Simulation summary

- HgCd2Mg2Te5 in R3m, -2.4% biaxial strain parallel to (0001): HSE06 calculated band gap Eg 1.35 eV
- FeMn3B4 in Pm: BEEF-vdW enthalpy of formation -0.48 eV per atom
- LiSH (lithium hydrogen sulfide) in Ama2: PBEsol V/N 15.2 Å3/atom; vs lab value: volume = 15.90 Å³/atom (diffraction)
- TaTi2GeSi5 in C2: r2SCAN V/N 14.4 Å3/atom
- AlCa2NaS4 in I-42m: MACE-MPA-0 (machine-learned potential) (remark: without LO-TO splitting) ω_max(Γ) 414 cm⁻¹
- YZn in Cmcm: PBEsol near-Fermi-level density of states (DOS, window half-width ≈ 0.2 eV) 1.083 states/eV per atom, average Fermi velocity 2.564 10⁵ m/s
- ZnCdMg2O4 in I-42m: PET-OMAD-S+D3(BJ) (machine-learned potential) lowest zone-centre optic mode frequency (negative when imaginary) 122.6 cm⁻¹, directionally averaged lattice thermal conductivity κL at 300 K 20.40 W/(m K), lattice thermal conductivity κ⊥ (normal to c) at 300 K 23.00 W/(m K), phonon thermal conductivity along the c-axis at 300 K 15.19 W/(m K), isotopically pure lattice thermal conductivity κ_pure at 300 K, averaged over x, y and z 21.39 W/(m K)
- AuLa2Ba in P4mm: r2SCAN theoretical density 7.008 g/cc, average nearest-neighbor distance ⟨dNN⟩ 3.384 angstrom, lattice parameter along the a axis 3.901 angstrom, unit-cell edge length c 9.531 angstrom, average of the 13 shortest interatomic distances from the Au site 3.564 angstrom